Calculated properties

With PBEsol+SOC, we obtain for the Ni$_\text{Cu}$ defect in chalcopyrite CuAlSe$_2$ (25% Ni) (remark: doubtful) a calculated largest gap near E$_F$ of 0.383 eV. In the lab, undoped CuAlSe2 (I-42d) shows a band gap of 2.67 eV (295 K). Calculations on the Hf$_\text{Te}^{0}$ defect (site 5 of 5) in a sheet of HfTe$_5$ (30-atom cell) with DFT-PBEsol (remark: doubtful: a label or description may not fit the structure that was computed) yield a calculated largest gap near E$_F$ of 0.416 eV and a calculated energy gap between occupied and unoccupied states of 0.416 eV. With RS-DDH, we obtain for Cd$_7$HgS$_7$Se in Cm a calculated largest gap near E$_F$ of 1.994 eV and a calculated energy gap between occupied and unoccupied states of 1.994 eV. Calculations on the Nb$_\text{V}$ defect in scheelite-type ScVO$_4$ (1 in 8) with DFT (LDA) yield a calculated largest gap near E$_F$ of 2.372 eV and a calculated energy gap between occupied and unoccupied states of 2.372 eV. Experimentally, undoped ScVO4 (I41/amd) has an optical gap of 3.49 eV (77 K, lowest band of the luminescence excitation spectrum). With DFT-HSE06, we obtain for BaCoTaO$_5$ in C2/c a calculated largest gap near E$_F$ of 2.400 eV, a calculated energy gap between occupied and unoccupied states of 2.400 eV and a max. atomic spin moment m$_s$ of 3.037 μ_B. Calculations on the P$_\text{Ge}$ defect (site 2 of 2) in GeSi$_3$ in P31m (11.1% P) with DFT-PBEsol yield a calculated largest gap near E$_F$ of 0.265 eV and a calculated energy gap between occupied and unoccupied states of 0.000 eV. With DFT-r2SCAN, we obtain for YSO in Cmce a calculated largest gap near E$_F$ of 1.556 eV and a calculated energy gap between occupied and unoccupied states of 1.556 eV. Calculations on Pb$_2$Sn$_2$SeTe$_3$ in P1 with DFT-HSE06 yield a calculated largest gap near E$_F$ of 0.531 eV and a calculated energy gap between occupied and unoccupied states of 0.531 eV.